CmPt2 in Fd-3m, at 3 GPa by N12 => D(E) averaged from about 0.2 eV below to about 0.2 eV above E_F 0.549 states/eV per atom, spin polarization near the Fermi level -23.31 %, max. atomic spin moment m_s 6.624 Bohr magnetons
RuRhCo2Al4 in #139 by r2SCAN => compression modulus 207 GPa
V3Ag2 in #139 by PET-OMat-S (machine-learned potential) => modulus of rigidity (Hill average) 34.96 GPa, E_VRH 95.69 GPa, elastic tensor component C11 199.8 GPa, elastic tensor component C12 80.69 GPa, elastic tensor component C13 108.5 GPa, elastic tensor component C33 123.3 GPa
NaAg2GaCl6 in #146 by PBEsol => calculated E_g^dir 1.788 eV
YTaO4 in #115 by GW (G0W0 from PBE) => calculated E_g^dir 4.072 eV; vs expt.: YTaO4 (C2/c): band gap = 5.0 eV (transmittance)
Na2LaBiSe4 in #10 by PET-MAD-S 1.6 (machine-learned potential) => formation energy per atom -1.44 eV per atom
LiLa2FeO6 in #148, -3% biaxial (11-20) strain at constant perpendicular cell length by r2SCAN+rVV10 (remark: not the ground state) => magnetic moment per atom 0.30 Bohr magnetons per atom
Sc2Ga4AlInO12 in C2, +2% uniaxial strain along [100] by r2SCAN => length of lattice vector a 9.852 Å, lattice parameter b 8.988 Å, unit-cell edge length c 5.284 Å, calculated density 5.054 g/cm3, ⟨d_NN⟩ 1.885 Å, smallest first-neighbour distance of gallium 1.825 Å
LiHg2TlS4 in I-42m by SG4 => formation energy per atom -0.35 eV per atom
Pb3Zn4Se7 in #8 by r2SCAN => electron effective mass m* 0.70 mₑ
C30H36Br2N2O4 in P-1, at 1.5 GPa by rVV10 (remark: doubtful: the cell isn't fully relaxed) => electron effective mass m* 3.05 mₑ
Y2RuPt3Si4 in #115 by PBEsol => frequency of the lowest Γ-point optical mode (negative values denote imaginary frequencies) 72.03 1/cm
Y2SSe2 in #12 by GW (G0W0 from r2SCAN) => calculated band gap 2.61 eV
Ba2CaTcO6 in #87 by WC (remark: doubtful: it includes the strain energy of another functional's geometry) => formation energy per atom -2.52 eV per atom
HfZrPt2AlBi in I-4, +1% uniaxial strain along [001] by r2SCAN => mean strain normal to the load axis -0.317 %
HgBe4S5 in #82 by HSE06+BSE => median optical transition energy 6.809 eV